Ca4SnSe4S (space group C2/m), interstitial H by r2SCAN, against HSE06's band edges → H⁺ interstitial formation energy at the valence band edge 1.11 eV
WSc3N5 (space group R-3, no. 148) by r2SCAN meta-GGA → net magnetic moment μ 0.00 μB per atom
SnGdI8O23F (space group P1, no. 1) by r2SCAN meta-GGA → enthalpy of formation -0.70 eV per atom
FeMoP (space group P4/nmm, no. 129) by r2SCAN meta-GGA → density ρ 8.30 g cm⁻³, energy above the lowest-energy combination of other phases 114 meV/atom, atomization energy per atom 4.92 eV per atom, electronic density of states at the Fermi level N(EF) 0.43 per eV per atom
MgPrCsTe3 (space group Cmcm, no. 63) by r2SCAN+rVV10 → enthalpy of formation -1.47 eV per atom
TaAlCaO5 (space group P2_1/c, no. 14) by r2SCAN meta-GGA → atomic volume 12.6 Å³/atom; vs expt.: volume = 12.47 Å³/atom (170 K, diffraction)
Ag2TlSe2 (space group I4/mmm, no. 139) by r2SCAN meta-GGA → enthalpy of formation -0.19 eV per atom
ScNi3 (space group Pmc21) by r2SCAN meta-GGA → bulk elastic modulus 158 GPa
SrBaGeSi3 (space group Pnma, no. 62), anion: Ge by r2SCAN meta-GGA → energy change on hydrolysis to give GeH4 -1.97 eV per H₂O
Hf2Pr2O7 pyrochlore by r2SCAN meta-GGA → density ρ 8.11 g cm⁻³, energy above the lowest-energy combination of other phases -69 meV/atom
Ti8ZrO6 (space group P2/m, no. 10), (102) face by r2SCAN meta-GGA → specific surface energy 1.66 J/m²
MoSiO5 (space group P4/n) by r2SCAN+U+rVV10 → enthalpy of formation -2.37 eV per atom
ScMgNi4 (space group F-43m) by r2SCAN meta-GGA → bulk elastic modulus 150 GPa
Sn10In12Mg2PTe23 (space group Imm2, no. 44), (103) face by RPBE (remark: relaxed again to a volume 8% larger than its try's) → E_ads(H) from RPBE -0.03 eV, ΔE_ads(OH) at the RPBE level 0.26 eV, DFT-RPBE adsorption energy of atomic hydrogen minus that of OH -0.29 eV
francium oxide (space group Pnma, no. 62) by r2SCAN+rVV10 → G-modulus 6 GPa, Young's modulus of elasticity 17 GPa
AlIr2Ti3O (space group Fd-3m, no. 227), (100) face by DFT (PBEsol) → WF 3.41 eV
LuSBr (space group Pmmn, no. 59), (001) face by r2SCAN meta-GGA → IP 7.08 eV
PaInRa2O6 (space group Fm-3m, no. 225) by r2SCAN meta-GGA → net magnetic moment μ 0.00 μB per atom
ThMgAl48Si10 (space group P4/m) by r2SCAN meta-GGA → atomic volume 16.1 Å³/atom
Ir2Mo (space group Pnma, no. 62) by r2SCAN meta-GGA → spin polarization of the current (negative for minority spin) 0.00 %, ωp,min over all directions 3.31 eV, largest principal value of the plasma frequency tensor 4.44 eV, ρλ figure of merit 18.0 10⁻¹⁶ Ω m², product of bulk resistivity and mean free path along the most favourable axis 13.4 10⁻¹⁶ Ω m², resistivity scaling figure of merit ρ0 × λ (worst axis) 23.2 10⁻¹⁶ Ω m²
V11HfO18 (space group P1, no. 1) by r2SCAN meta-GGA → bulk elastic modulus 216 GPa
Y4As2Te3 (space group P-3m1, no. 164) by r2SCAN+rVV10 → net magnetic moment μ 0.00 μB per atom
Ba2O3 (space group P4/nmm, no. 129) by HSE06 hybrid DFT → calculated direct gap Eg^dir 3.20 eV, calculated fundamental gap including spin–orbit effects 2.82 eV
Hf4C2N (space group C2/m, no. 12) by r2SCAN meta-GGA → atomic volume 13.9 Å³/atom